DFT results

Within LDA, the (100) face of BAl2As2Sb [No. 44] (thickness t = 3.9 Å) is found to have a calculated energy band gap of 1.60 eV.
A 2D slab of AlOF [No. 59] (N = 2 layers) was studied in PBE0@PBE, where its calculated energy band gap equals 8.15 eV.
rock salt CsCl was studied in HSE06@PBE, where its calculated energy band gap equals 6.30 eV. When CsCl (Pm-3m) is measured, the band gap is 8.2 eV.
Within LDA+U, the (110) face of zinc blende ZnTe (thickness t = 10.7 Å) is found to have a calculated energy band gap of 1.82 eV. Experiment gives bulk ZnTe (F-43m) a band gap of 2.28 eV (298 K).
Within HSE, InAl2N3 [No. 164] is found to have a calculated energy band gap of 3.66 eV.
Li4H4SeSO10 [No. 1] was studied in GGA-PBEsol, where its calculated energy band gap equals 4.29 eV.
The (100) face of FeLaSi [No. 129] (thickness t = 4.0 Å) was studied in r²SCAN (remark: doubtful), where its calculated energy band gap equals 0.00 eV.
GeSi2N4 [No. 11] was studied in HSE, where its calculated energy band gap equals 5.28 eV.
The (110) face of B3 ZnO (thickness t = 9.7 Å) was studied in HSE06@PBE, where its calculated energy band gap equals 2.78 eV. In the lab, bulk ZnO (zinc blende, F-43m) shows a band gap of 3.27 eV.
Within HSE06@PBE, a 2D slab of InBiSe3 [No. 160] (N = 2 layers) is found to have a calculated energy band gap of 1.17 eV. In the lab, InBiSe3 (alloy, R-3m) shows a band gap of 0.85 eV (film, optical).
The (0001) face of hcp Au [No. 194] (thickness t = 7.3 Å) was studied in GGA-PBEsol, where its calculated energy band gap equals 0.00 eV. In the lab, bulk Au (Fm-3m) shows a band gap of 0 eV (a metal, no gap).
Within r²SCAN, Nb2AgLiN3F3 [No. 5] is found to have a calculated energy band gap of 1.49 eV.
A (110)-oriented film of Cd2As2O7 (thickness: approx. 11 Å) was studied in PBE0@PBE, where its calculated energy band gap equals 4.48 eV.
A 2D slab of alpha-SnO [No. 129] (N = 3 layers) was studied in r²SCAN, where its calculated energy band gap equals 0.56 eV. When SnO (P4/nmm) is measured, the optical gap is 4.2 eV (nanostructure, 1 layer, electron energy-loss onset).
orthorhombic LiO2 was studied in GGA-PBE, where its calculated energy band gap equals 0.00 eV.
Within GGA-PBEsol, ordered In0.5Ga0.5AlS3 [No. 8] is found to have a calculated energy band gap of 1.47 eV.
The (11-20) face of GaBiO3 [No. 161] (thickness t = 5.5 Å) was studied in r²SCAN+rVV10, where its calculated energy band gap equals 2.79 eV.
Within GGA-PBE, ordered Hf0.25Zr0.75O2 [No. 21] is found to have a calculated energy band gap of 4.04 eV.
A 2D slab of ordered Sn0.5Ge0.5S0.5Se0.5 was studied in HSE (remark: doubtful: the step to a band edge, which was taken from another method's bands, may not hold here), where its calculated energy band gap equals 1.54 eV.
Within rSCAN, Nb2O5 [No. 12] is found to have a calculated energy band gap of 2.98 eV. Experimentally, Nb2O5 (phase not stated) has a band gap of 3.48 eV.
MoSnSe4 [No. 11] was studied in r²SCAN+rVV10, where its calculated energy band gap equals 0.00 eV.
Within PBE+rVV10L, a (100)-oriented film of AlMnGe (approx. thickness 10 Å, Cr instead of the outermost Mn) is found to have a calculated energy band gap of 0.00 eV.
Within HSE06@PBE, ordered MoS1.5Se0.5 [No. 12] is found to have a calculated energy band gap of 1.18 eV. Experimentally, MoS1.5Se0.5 (alloy, P63/mmc) has an optical gap of 1.79 eV (1 layer, photoluminescence).
Within PBE0@PBE, Ge2S3Se [P1] is found to have a calculated energy band gap of 3.98 eV.
Within GGA-PBEsol, the (001) face of TaAlO4 [No. 12] (thickness t = 18.5 Å) is found to have a calculated energy band gap of 3.77 eV.
Within PBE+D3(BJ), a 2D slab of AuLiI4 [No. 14] (N = 2 layers) is found to have a calculated energy band gap of 0.65 eV.
Within LDA, CoNi2 [P-3m1] is found to have a calculated energy band gap of 0.00 eV.
ordered GeS0.5Se0.5 [No. 11] was studied in revPBE, where its calculated energy band gap equals 0.98 eV. In experiments on GeS0.5Se0.5 (alloy, Pnma), the band gap is 1.38 eV (polarised absorption and photoreflectance).
A (001)-oriented film of InCuNa2P2 (approx. thickness 7 Å, Li instead of the outermost Na) was studied in LDA, where its calculated energy band gap equals 0.63 eV.
wurtzite GaSb [No. 186] was studied in LDA (remark: doubtful: the gap is so narrow that the bands may be crossed or inverted), where its calculated energy band gap equals 0.07 eV. As measured, GaSb (P63mc) has a band gap of 0.84 eV (nanostructure, monochromated valence EELS onset).
In6P4SbAs [No. 8] was studied in HSEsol, where its calculated energy band gap equals 0.65 eV.
Within PBE+rVV10L, a (001)-oriented film of NiSi (thickness: approx. 14 Å) is found to have a calculated energy band gap of 0.00 eV.